Calculated properties

| formula | space group | system | theory | result | measured |
|---|---|---|---|---|---|
| YbNi2Ge2 | I4/mmm | - | r2SCAN meta-GGA | cell parameter a 4.014 Å; unit cell dimension c 9.874 Å | a = 4.001, c = 9.733 Å (tetragonal ThCr2Si2-type) |
| Zr4VCN4 | Cm | Ti substituting for Zr (site 4 of 4), 1 in 12 | r2SCAN meta-GGA | cell parameter a 5.536 Å; cell length b 3.197 Å; unit cell dimension c 12.98 Å; mean distance between the dopant and its 6 nearest neighbours 2.236 Å; change in average atomic volume -1.338 % | - |